Task: estimate the LDA result for NaMgP (P63mc) (+2.25% biaxial strain in the (0001) plane).
Answer: volume 24.3 Å³ per atom

Q: What does PBEsol give for TaSi5C6 (P3m1, trigonal)?
A: The volume is 11.0 Å³ per atom.

In the lab, WS2 (R3m) shows a volume of 17.74 Å³/atom (diffraction).
Task: estimate the LDA result for 3R-WS2.
Answer: volume 16.9 Å³ per atom

Task: estimate the PBEsol result for SrLaFe2O6 (P4/mmm, tetragonal).
Answer: volume 11.0 Å³ per atom

Q: What does r2SCAN give for SnSi4C3Ge2 (P3m1, trigonal)?
A: The volume is 14.7 Å³ per atom.

In the lab, InN (P63mc) shows a volume of 15.39 Å³/atom (diffraction).
Q: What does MACE-MPA-0 (machine-learned potential) give for B1 InN?
A: The volume is 12.9 Å³ per atom.

Q: What does rev-vdW-DF2 give for In3AlN2Sb2 (Cmm2, orthorhombic) (at a pressure of 1 GPa)?
A: The volume is 22.6 Å³ per atom.

Task: estimate the r2SCAN result for GaAl (C2/m, monoclinic) ((001) plane strained biaxially by +1%).
Answer: volume 16.7 Å³ per atom

Q: What does SevenNet-l3i5 (machine-learned potential) give for InAl5 (C2/m, monoclinic) (+3% [001] uniaxial strain)?
A: The volume is 18.5 Å³ per atom.

Task: estimate the PET-MAD-S 1.6 (machine-learned potential) result for GeSi2 (C2/m, monoclinic) ((001) plane strained biaxially by -1.5%).
Answer: volume 20.5 Å³ per atom

Task: estimate the PET-OMat-S (machine-learned potential) result for Zr2MoRh3 (R-3m, rhombohedral) ((0001) plane strained biaxially by +3%).
Answer: volume 17.6 Å³ per atom

Q: What does LDA give for Na8InHg3Pb4 (P-6m2, hexagonal)?
A: The volume is 26.3 Å³ per atom.

Q: What does PBE give for ScAlAs2 (P3m1) (at 4 GPa)?
A: The volume is 24.7 Å³ per atom.

Q: What does PBEsol give for Sr2TiSnO6 (Fm-3m)?
A: The volume is 12.6 Å³ per atom.

Measurements on unstrained ZnS (10-layer polytype, P63mc) find a volume of 19.76 Å³/atom (diffraction).
Q: What does PBEsol give for 10H-ZnS (P63mc) (-1% uniaxial strain along [11-20])?
A: The volume is 19.2 Å³ per atom.

Q: What does PBE give for In2AlBZrO6 (R3m, rhombohedral)?
A: The volume is 15.3 Å³ per atom.

Experimentally, SiO2 (P63/mmc) has a volume of 15.23 Å³/atom (diffraction).
Task: estimate the PBE+D3(BJ) result for beta-tridymite SiO2.
Answer: volume 17.2 Å³ per atom

Q: What does PET-OMat-S (machine-learned potential) give for Sn2Ge3S5 (C2/m, monoclinic)?
A: The volume is 22.2 Å³ per atom.

Task: estimate the PET-OMat-S (machine-learned potential) result for Ta3Ga2 (P4/mbm, tetragonal) ((110) plane strained biaxially by -2%).
Answer: volume 16.3 Å³ per atom

Q: What does PBE give for Mo2RuCoSi2 (Pmmm, orthorhombic) ((001) plane strained biaxially by -1.2%)?
A: The volume is 15.3 Å³ per atom.

When unstrained NbN (P-6m2) is measured, the volume is 10.44 Å³/atom (diffraction).
Q: What does PBEsol give for WC-type NbN (P-6m2, hexagonal) (+3% [1-100] uniaxial strain)?
A: The volume is 10.8 Å³ per atom.

Measurements on GaAs (F-43m) find a volume of 22.59 Å³/atom (diffraction).
Q: What does PET-OMat-S (machine-learned potential) give for GaAs (P63/mmc, hexagonal)?
A: The volume is 19.7 Å³ per atom.

Q: What does PET-OMat-S (machine-learned potential) give for TaW2Mo2 (C2/m, monoclinic)?
A: The volume is 16.4 Å³ per atom.

Task: estimate the rigid-ion Morse (force field) result for ZrGe2SiO8 (C2, monoclinic) ((001) plane strained biaxially by -3%).
Answer: volume 17.7 Å³ per atom